Calculated properties

| Crystal | Space group | Case | Method | Remark | Result | observed |
|---|---|---|---|---|---|---|
| YSc6N7 | C2/m, monoclinic | +2% equibiaxial strain in (010), other strain components zero | PBEsol | - | average nearest-neighbor distance 2.247 Å; shortest Y–X distance (X in the first shell) 2.359 Å; first-shell Y bond distance (max.) 2.373 Å | - |
| NbSTe | P-6m2, hexagonal | - | vdW-DF-C09 | doubtful: it includes the strain energy of another functional's geometry | ΔEf -0.89 eV atom⁻¹ | - |
| Cs2AgGaCl6 | P-3m1, trigonal | +2.4% uniaxial strain parallel to [0001] | PW91 | - | me* 0.75 m0 | - |
| In4AlGaN3P3 | P3m1, trigonal | - | LAK | - | mean density of states in a window of roughly ±0.4 eV centred on EF 0.055 states/eV per atom | - |
| α-MoO3 | - | - | LDA | - | average volume per atom 11.9 Å³ per atom | volume 12.68 Å³/atom (293 K, diffraction) |
| HfNb5N6 | C2/m, monoclinic | +0.75% uniaxial strain parallel to [100] | SevenNet-0 (machine-learned potential) | - | average volume per atom 11.1 Å³ per atom | - |
| alpha-Sn | Fd-3m, cubic | under biaxial strain of +1% in the (001) plane | GFN1-xTB (tight binding) | - | average volume per atom 34.7 Å³ per atom | unstrained Sn (Fd-3m): volume 34.19 Å³/atom (diffraction) |
| Al4P2BiSb | Pmm2, orthorhombic | under uniaxial strain of +2.4% in the [010] direction, other dimensions fixed | PBEsol | - | average nearest-neighbor distance 2.502 Å; shortest Bi–X distance (X in the first shell) 2.681 Å; first-shell Bi bond distance (max.) 2.700 Å | - |
| ordered Hf0.6Ti0.4N | C2/m, monoclinic | under biaxial strain of +1.5% in the (100) plane | RPBE | - | mean density of states in a window of roughly ±0.2 eV centred on EF 0.395 states/eV per atom | - |
| BaMg2Bi2 | P-3m1, trigonal | under biaxial strain of +3% in the (0001) plane | PBE+D3(BJ) | - | average volume per atom 34.7 Å³ per atom | unstrained BaMg2Bi2 (P-3m1): volume 33.63 Å³/atom (diffraction) |
| V2ZrTi2N5 | Cm, monoclinic | - | rev-vdW-DF2 | doubtful: it includes the strain energy of another functional's geometry | ΔEf -1.59 eV atom⁻¹ | - |
| ordered MoSe1.5Te0.5 | P3m1, trigonal | under biaxial strain of -1% in the (0001) plane | r2SCAN | - | me* 0.49 m0 | - |
| LiGeTaO5 | C2/c, monoclinic | -1.2% uniaxial strain parallel to [010] | PBEsol | - | total energy per atom referenced to zero strain 1.004 meV per atom; σ_uniaxial (tensile > 0) -1.829 GPa | - |
| GaY4N5 | R3m | - | PBE | - | ΔEf -1.18 eV atom⁻¹ | - |
| hcp Ru | P63/mmc, hexagonal | under biaxial strain of +1.5% in the (10-10) plane | EAM (force field) | - | total energy per atom referenced to zero strain 5.169 meV per atom; mean in-plane stress (negative in compression) 3.869 GPa | - |
| InSbSe3 | R3m, rhombohedral | - | r²SCAN+D3(BJ) | - | lowest optical phonon frequency at Γ (imaginary shown as negative) 43.71 1/cm | - |